DFT results

Formula & Symmetry & Case & Theory & Average volume per atom [Å3/atom] & lab value \\
\hline
zirconium diselenide & P$\bar{3}$m1 & - & MACE-MPA-0+D3(BJ) (machine-learned potential) & 24.6 & - \\
Hf$_{2}$TiSiO$_{8}$ & I$\bar{4}$m2 & +2% biaxial strain in the (001) plane & PET-OMat-S+D3(BJ) (machine-learned potential) & 11.8 & - \\
TaNb$_{4}$N$_{5}$ & Amm2 & +2.25% biaxial strain in the (001) plane & r²SCAN & 11.2 & - \\
Ba2ZrSnO6 & P4/mmm & - & WC & 14.3 & - \\
In$_{5}$PAs$_{2}$Sb$_{2}$ & Cm & - & GGA-PBEsol & 30.0 & - \\
Ta$_{2}$W$_{2}$Se$_{5}$Te$_{3}$ & P3m1 & -2.25% biaxial strain in the (0001) plane & PBE+D3(BJ) & 21.3 & - \\
Pb$_{2}$HfTiO$_{6}$ & P4mm & - & GGA-PBEsol & 13.2 & - \\
CaF2-type platinum dialuminide & - & - & GGA-PBEsol & 17.3 & volume 17.20 Å³/atom (diffraction) \\
Mn$_{2}$AgAl & P4/mmm & spins alternating (110) planes & LDA & 13.3 & - \\
EuNd2Ta2O9 & Cmc21 & - & PBE+U & 14.4 & - \\
W$_{2}$TeMoO$_{12}$ & Pmmm & at 4.5 GPa & SevenNet-0 (machine-learned potential) & 13.9 & - \\
Cd$_{2}$Hg$_{2}$S$_{3}$Se & P3m1 & -2% biaxial strain in the (10-10) plane & GGA-PBE & 26.9 & - \\
Ti$_{3}$In & Pm$\bar{3}$m & - & PET-OMat-S (machine-learned potential) & 18.1 & - \\
HFeO$_{2}$ & P$\bar{1}$ & at 6 GPa & GGA-PBEsol & 8.3 & HFeO2 (Cmc21) at ambient pressure: volume 9.32 Å³/atom (diffraction) \\
Ba$_{3}$In$_{2}$O$_{6}$ & I4/mmm & +2.4% uniaxial strain along [001] & GGA-PBEsol & 17.3 & unstrained Ba3In2O6 (I4/mmm): volume 17.29 Å³/atom (diffraction) \\
Ge$_{2}$SbGaTe$_{5}$ & P3m1 & - & LDA & 26.4 & - \\